| Crystal | Space group | System | measured | Functional | Remark | Highest optical phonon frequency at Γ [cm-1] |
|---|---|---|---|---|---|---|
| Cd1 S1 Se2 Zn2 | Cm, no. 8 | - | - | PBEsol | without LO-TO splitting | 301 |
| α-As2Te3 | C2/m | -4.5% uniaxial strain along [001], other dimensions held | unstrained As2Te3 (alpha, monoclinic, C2/m): highest zone-centre phonon = 200 cm⁻¹ (powder, 300 K, Raman spectroscopy) | r²SCAN+D3(BJ) | without LO-TO splitting | 204 |
| Co1 Ni1 P4 W2 | P-3m1, no. 164 | - | - | PBEsol | without LO-TO splitting | 401 |
| strontium lutetium oxide | Fd-3m, no. 227 | - | - | r2SCAN | without LO-TO splitting | 592 |
| magnesium telluride | R-3m, no. 166 | -2% uniaxial strain along [11-20] | - | r²SCAN+D3(BJ) | without LO-TO splitting | 266 |
| Ca1 O2 Zn1 | R-3m, no. 166 | - | - | rigid-ion Morse (force field) | doubtful: it relaxed to a cell whose proportions differ from the given one's by over 8%; without LO-TO splitting | 813 |
| trigonal barium silicide | P-3m1, no. 164 | at 2 GPa | BaSi2 (orthorhombic, Pnma): highest zone-centre phonon = 486 cm⁻¹ (film, Raman microscopy) | r2SCAN | without LO-TO splitting | 426 |
| Hf1 S2 Se2 V1 | C2/m, no. 12 | - | - | r²SCAN+rVV10 | without LO-TO splitting | 336 |
| ordered Hg0.5Mg0.5Se | Pmc21, no. 26 | +3.6% biaxial strain in the (001) plane | - | LDA | without LO-TO splitting | 269 |
| L12 VRh3 | - | -1.2% uniaxial strain along [001] | - | r2SCAN | without LO-TO splitting | 237 |
| PtB | P63/mmc | - | - | HSEsol | without LO-TO splitting | 746 |
| AgAlSiSe4 | I-4 | +2% uniaxial strain along [001], other dimensions held | - | r2SCAN | without LO-TO splitting | 411 |
| Y2TiRh3 | P4/mmm | - | - | PBEsol | without LO-TO splitting | 253 |
| NiAuPb2 | P-3m1 | -3.6% biaxial strain in the (10-10) plane | - | PBEsol | without LO-TO splitting | 245 |
| As1 Cs1 Li2 | R-3m, no. 166 | - | - | PET-MAD-S 1.6 (machine-learned potential) | without LO-TO splitting | 442 |
| Al1 Ga1 In3 P5 | Cm, no. 8 | at 4 GPa | - | r2SCAN | without LO-TO splitting | 452 |